Calculated properties

At the DFT (LDA) level, rock salt indium monophosphide (Fm-3m) shows a shear modulus (Hill average) of 31.11 GPa, a Young's modulus (Hill average) of 83.56 GPa, an elastic constant C11 of 143.5 GPa, an elastic constant C12 of 61.44 GPa, an elastic constant C44 of 25.82 GPa and a highest zone-centre vibration of the computed cell of 273.4 cm⁻¹. Experiment gives InP (F-43m) a Young's modulus of 95 GPa (polycrystal). Experiment gives InP (zincblende, F-43m) a shear modulus of 36.5 GPa (isotropic polycrystal average). According to DFT-HSE06, TiVMo2N2 (Imm2) has a volume of 11.2 Å³ per atom. According to DFT-PBEsol, KMg2GaO4 (I-42m) has an energy of formation of -2.20 eV per atom. According to DFT-r2SCAN, TiZrTa2Si2 (I4mm) has a lowest optical phonon at the zone centre (negative if imaginary) of 135.1 cm⁻¹. According to r²SCAN+SOC, ZrAgGa2 (P4/mmm) (at 3 GPa) has a density of states within about 0.2 eV of the Fermi level of 0.325 states/eV per atom and a mean Fermi velocity of 6.842 10⁵ m/s. According to DFT-HSE06, InGaAlP3 (P3m1) (+1.5% biaxial strain in the (0001) plane, other dimensions held) has a calculated smallest direct gap of 1.838 eV. At the PBEsol+SOC level, NaRhS2 (P-3m1) shows a calculated smallest direct gap of 0.948 eV. According to DFT-PBEsol, LiYSSe (R3m) has a shear modulus (Hill average) of 29.23 GPa, a Young's modulus (Hill average) of 73.02 GPa, an elastic constant C11 of 107.7 GPa, an elastic constant C12 of 31.02 GPa and an elastic constant C13 of 24.27 GPa. At the DFT-PBEsol level, manganese(II) niobate (C2/m) (remark: without LO-TO splitting) shows a top optical phonon of 808 cm⁻¹. According to WC, BaPd2P4 (I4/mmm) has a density of states within about 0.2 eV of the Fermi level of 0.285 states/eV per atom. At the SevenNet-l3i5 (machine-learned potential) level, barium indium oxide (C2/m) shows a volume of 18.1 Å³ per atom. In the lab, Ba2In2O5 (Ima2) shows a volume of 16.97 Å³/atom (diffraction). At the DFT-r2SCAN level, Rb3CdH5 (I4/mcm) (+2.4% biaxial strain in the (001) plane, other dimensions held) shows a calculated band gap of 3.61 eV. At the PET-OMat-S (machine-learned potential) level, CoPt2 (Immm) (on the lattice of RhPt2) (remark: without LO-TO splitting) shows a top optical phonon of 150 cm⁻¹. According to DFT-PBEsol, CdBe7S5Se3 (P3m1) (+1% biaxial strain in the (0001) plane) has an energy relative to the unstrained cell of 1.812 meV/atom and a mean in-plane stress, positive in tension of 1.751 GPa. According to PBEsol+DMFT, LiPd2Sn (Fm-3m) (on the lattice of ZrPd2Sn) has a largest lasting moment of a d shell in the paramagnet of 0.006 μB, a largest instantaneous moment of a d shell of 0.627 μB and a mass enhancement of the quasiparticles of 1.016. According to DFT-PBEsol, CoZn (Pm-3m) has an energy of formation of 0.05 eV per atom. At the DFT-HSE06 level, MoPt2-type WPt2 (+2% biaxial strain in the (001) plane) shows a lowest optical phonon at the zone centre (negative if imaginary) of 101.8 cm⁻¹. According to DFT (LDA), Ti2AlN (R-3m) has an energy of formation of -1.36 eV per atom. According to DFT-PBEsol, In3PBi2 (P3m1) (remark: without LO-TO splitting) has a top optical phonon of 279 cm⁻¹. According to DFT-HSE06, YZnPtGe2 (F222) has a volume of 18.0 Å³ per atom. According to DFT-PBEsol, K4H3F (I4/mmm) has a lowest optical phonon at the zone centre (negative if imaginary) of 88.85 cm⁻¹. According to DFT (LDA), CsGaPH (P3m1) has a calculated smallest direct gap of 1.315 eV. According to DFT-PBEsol, Cs3SO4F (P-43m) has a mean electronic relative permittivity of 2.471, a long-wavelength refractive index (mean over directions) of 1.572 and a birefringence (extraordinary less ordinary index) of 0.000. At the SCAN+rVV10 level, SiSSe (Ima2) (+1% biaxial strain in the (010) plane) (remark: doubtful: it relaxed to a cell whose proportions differ from the given one's by over 8%) shows a calculated band gap of 2.58 eV.